[DFT-LDA] PdBr2 (palladium(II) bromide) (C2/c, monoclinic), strained +2.4% in shear between [001] and [010]: calculated band gap = 0.2 eV
[GGA-PBEsol] ordered GeZr0.5Ti0.5O3 (Fm-3m, cubic): calculated band gap = 1.7 eV
[DFT-LDA] K2CdF2Br2 (P4/mmm, tetragonal), keeping the K2CdF2I2 lattice: calculated band gap = 3.3 eV
[PW91] ordered MoS1.5Se0.5 (P3m1, trigonal), ε_[1-100] = +3.6%, uniaxial: calculated band gap = 0.5 eV; vs experiment: MoS1.5Se0.5 (alloy, P63/mmc): optical gap = 1.79 eV (1 layer, photoluminescence)